Q: What does HSE06 give for TaSe2 (P42/mnm)?
A: The density of states within about 0.2 eV of the Fermi level is 0.420 states/eV per atom.

Task: estimate the MS1 result for Ga4B3As7 (R3m) (+2% biaxial strain in the (0001) plane, other dimensions held).
Answer: calculated band gap 0.47 eV

Task: estimate the HSE06 result for Zr3AlC (Pm-3m) (remark: doubtful: it includes the strain energy of another functional's geometry).
Answer: formation energy -0.64 eV/atom

Q: What does optB88-vdW give for BaLaN (P4/nmm)?
A: The volume is 30.7 Å³/atom.

Task: estimate the HSE06 result for monoclinic Ag2CdSiS2Se2 (C2) (uniaxial strain ∥ [010]: +1.6%).
Answer: calculated smallest direct gap 1.841 eV, hole mass (harmonic mean over directions) 1.026 m_e, energy relative to the unstrained cell 0.595 meV/atom and uniaxial stress, positive in tension 0.514 GPa

Task: estimate the GLLB-SC result for CO2 (P42/mnm).
Answer: calculated band gap 11.10 eV

Q: What does LDA give for rhombohedral YSiO (R-3m)?
A: The calculated band gap is 0.50 eV.

Task: estimate the MS1 result for tetragonal Co2NiPd (P4/nmm) (in the Co2PtPd lattice).
Answer: magnetic moment 1.20 μB/atom

Task: estimate the PBEsol result for monoclinic MnCoPt2Ni2 (P2).
Answer: magnetic moment 0.00 μB/atom

Task: estimate the LDA result for monoclinic Ru4NiGe5 (C2/m) (remark: doubtful: it includes the strain energy of another functional's geometry).
Answer: formation energy -0.19 eV/atom

Task: estimate the rev-vdW-DF2 result for monoclinic WMo2S2Se4 (Cm).
Answer: formation energy -0.76 eV/atom

Q: What does PBEsol give for cubic Mn8V3CrIr4 (Pm-3m) (in the Ti8V3CrIr4 lattice) (remark: doubtful)?
A: The density of states within about 0.4 eV of the Fermi level is 0.688 states/eV per atom, the spin polarisation near the Fermi level is 44.58 % and the largest spin moment on one atom is 3.093 μB.

Task: estimate the PET-OMat-S (machine-learned potential) result for orthorhombic PdPtNi4B2 (Amm2).
Answer: volume 10.6 Å³/atom

Task: estimate the LDA result for monoclinic C12H8AgN5Se3 (C2).
Answer: hole mass (harmonic mean over directions) 0.454 m_e

Task: estimate the rVV10 result for triclinic C11H15CuCl2N2O2 (P1) (2 GPa) (remark: doubtful: the cell isn't fully relaxed).
Answer: volume 8.9 Å³/atom

Task: estimate the r2SCAN result for Ti2GaC MAX phase (P63/mmc) (uniaxial strain ∥ [0001]: -2.4%).
Answer: density of states within about 0.2 eV of the Fermi level 0.329 states/eV per atom, energy relative to the unstrained cell 6.709 meV/atom and uniaxial stress, positive in tension -6.520 GPa

Task: estimate the r2SCAN result for orthorhombic ordered Hf0.25Ti0.75Si (Pmmm) (uniaxial strain ∥ [100]: -2%).
Answer: lattice constant a 3.623 Å, lattice constant b 4.339 Å, lattice constant c 7.682 Å, density 5.975 g/cm³, mean distance to the nearest neighbour 2.621 Å and shortest distance from Si to its first shell of neighbours 2.591 Å

Q: What does SG4 give for ZrTi3O8 (Pm) (-2.4% uniaxial strain along [010])?
A: The hole mass (harmonic mean over directions) is 1.634 m_e, the energy relative to the unstrained cell is 7.110 meV/atom and the uniaxial stress, positive in tension is -7.690 GPa.

Task: estimate the MACE-MPA-0 (machine-learned potential) result for monoclinic La4SnAsTe2 (P2/m).
Answer: volume 33.6 Å³/atom

Q: What does r2SCAN give for cubic Zr6PdGa (Pm-3)?
A: The density is 7.310 g/cm³, the mean distance to the nearest neighbour is 2.802 Å, the lattice constant a is 5.478 Å and the mean distance from the Zr site to its 14 nearest neighbours is 3.183 Å.

Q: What does PBEsol give for trigonal In3PAsSb (P3m1)?
A: The elastic constant C44 is 21.63 GPa, the Poisson's ratio (Hill average) is 0.302, the Vickers hardness (empirical estimate) is 3.614 GPa, the longitudinal speed of sound in a polycrystal is 3.955 km/s, the transverse speed of sound in a polycrystal is 2.105 km/s and the elastic Debye temperature is 227.1 K.

Experiment gives C6H18Cl4P2Si (P21/c) a volume of 11.17 Å³/atom (120 K, diffraction).
Q: What does PET-OMAD-S+D3(BJ) (machine-learned potential) give for C6H18Cl4P2Si (P21/c)?
A: The volume is 10.3 Å³/atom.

Task: estimate the PBEsol result for cubic LiHfRhGe (F-43m).
Answer: Poisson's ratio (Hill average) 0.298, longitudinal speed of sound in a polycrystal 4.925 km/s, transverse speed of sound in a polycrystal 2.644 km/s and elastic Debye temperature 359.2 K

Task: estimate the SevenNet-0+D3(BJ) (machine-learned potential) result for triclinic C10H6I6N2O2 (P-1) (remark: doubtful: it relaxed to a cell whose proportions differ from the given one's by over 8%).
Answer: formation energy -0.17 eV/atom